Calculations on CaSiTeO6 (P-6c2, no. 188) with DD-r2SCANH yield a calculated band gap of 7.13 eV. With HISS, we obtain for antiperovskite La3InN (Pm-3m) a calculated band gap of 0.00 eV. Calculations on In2GaAsSb2 (P3m1, no. 156) with LDA yield a calculated band gap of 0.00 eV. Calculations on Rb2Be2BrCl5 (Cm) with HSE06 yield a calculated band gap of 6.28 eV. With LDA, we obtain for Ru2Al3 (P-3m1, no. 164) a calculated band gap of 0.00 eV. With HSE06, we obtain for Ag2CdGeS2Se2 (Fmm2) a calculated band gap of 1.18 eV. Calculations on Cs2AuAs (Cmcm) with WC yield a calculated band gap of 0.95 eV. With HISS, we obtain for Cu (Fm-3m) (+1% uniaxial strain along [110]) a calculated band gap of 0.00 eV. When unstrained Cu (Fm-3m) is measured, the band gap is 0 eV (a metal, no gap).